First-principles data

compound, symmetry, case, theory, remark, result, lab value
TaNb4CN4, Amm2, shear strain of +0.75% between the [010] and [100] directions, GGA-PBE, -, calculated VBM–CBM gap 0.0 eV, -
CsCl-type CoGa, -, "+3% biaxial strain parallel to (110), zero out-of-plane strain", SevenNet-0 (machine-learned potential), without LO-TO splitting, highest optical phonon frequency at Γ 174 cm⁻¹, -
B2 WMo, Pm-3m, -, rev-vdW-DF2, -, volume 16 Å3/atom, -
Tm4Ni2InGe4, C2/m, -, GGA-PBE, 4f levels left out, "calculated Eg sampled on the k-grid (possibly larger than the full-zone gap, set to 0 when less than 0.1 eV) 0.00 eV", -
Li2NiHfS4, P2/m, -, HSE, -, calculated VBM–CBM gap 1.4 eV, -
Ga2AlSbN2As2, P3m1, -, GGA-PBE, -, crystal density 5.427 g/cm^3; mean distance to the closest neighbouring atom 2.112 angstrom; unit-cell edge length a 3.333 angstrom; lattice parameter c 14.82 angstrom; mean radius of the first coordination shell around the antimony site 2.277 angstrom, -
ordered Mg0.5Zn0.5O, Pmn21, "(001) biaxial strain, ε = +1.6%", PET-OMat-S (machine-learned potential), -, "ΔE vs. the undeformed cell 3.903 meV per atom; average in-plane normal stress (+ tensile, − compressive) 3.028 GPa", -
PbGeBiAs, R3m, "(10-10) biaxial strain, ε = -1.5%", rev-vdW-DF2, -, "N(E) within ~0.2 eV of EF 0.357 states/eV per atom; mean Fermi velocity ⟨vF⟩ 9.619 10⁵ m/s; ΔE vs. the undeformed cell 3.988 meV per atom; average in-plane normal stress (+ tensile, − compressive) -1.537 GPa", -
Si3Sn, P-4m2, -, r²SCAN, -, calculated smallest direct gap 0.678 eV, -
SnWS3Se, P3m1, -, PBE+D3(BJ), -, volume 20 Å3/atom, -
NbSSe, P-3m1, -, GFN1-xTB (tight binding), -, volume 16 Å3/atom, -
BaCO3, C2/m, -, PBE+D4, -, calculated VBM–CBM gap 4.5 eV, -
ordered Sn0.5Si2Ge1.5C, Cm, +1% uniaxial deformation along [001], MS2, -, N(E) within ~0.2 eV of EF 0.035 states/eV per atom, -
ordered W0.5Mo0.5B2, P-3m1, "P-3m1 ordered phase, 0% dissimilar pairs", GGA-PBE, doubtful: it includes the strain energy of another functional's geometry, energy difference ΔE with respect to the P-3m1 arrangement having 14% dissimilar-atom pairs 2.199 meV per atom, -
GdNi2Si2, I4/mmm, -, GGA-PBEsol, -, volume 15 Å3/atom, -
SnSeTe, P3m1, -, PBE+D3(BJ), -, volume 27 Å3/atom, -
K2NCl, P-6m2, -, GGA-PBE, -, calculated VBM–CBM gap 0.0 eV, -
Ti6NiZn, Pm-3, -, GGA-PBE, -, volume 16 Å3/atom, -
cubic spinel CdIn2O4, -, "(001) biaxial strain, ε = +2.4%", GLLB-SC, -, calculated smallest direct gap 2.419 eV, -
InSbSe3, R3m, "(0001) biaxial strain, ε = -1.5%", DFT-LDA, doubtful: the gap is so narrow that the bands may be inverted, orientationally averaged effective hole mass (harmonic average) 0.297 mₑ, -
PbNbO3, Pm-3m, -, GGA-PBE, -, N(E) within ~0.2 eV of EF 0.407 states/eV per atom, -
face-centered cubic Co, -, "(001) biaxial strain, ε = +1.2%", EAM (force field), -, volume 11 Å3/atom, unstrained Co (Fm-3m): volume = 11.13 Å³/atom (diffraction)
ZrVTe8, P422, -, r²SCAN, doubtful: it includes the strain energy of another functional's geometry, formation enthalpy -0.4 eV per atom, -
Pd, -, "(001) biaxial strain, ε = -2%", GFN1-xTB (tight binding), -, "ΔE vs. the undeformed cell -0.428 meV per atom; average in-plane normal stress (+ tensile, − compressive) -0.756 GPa", -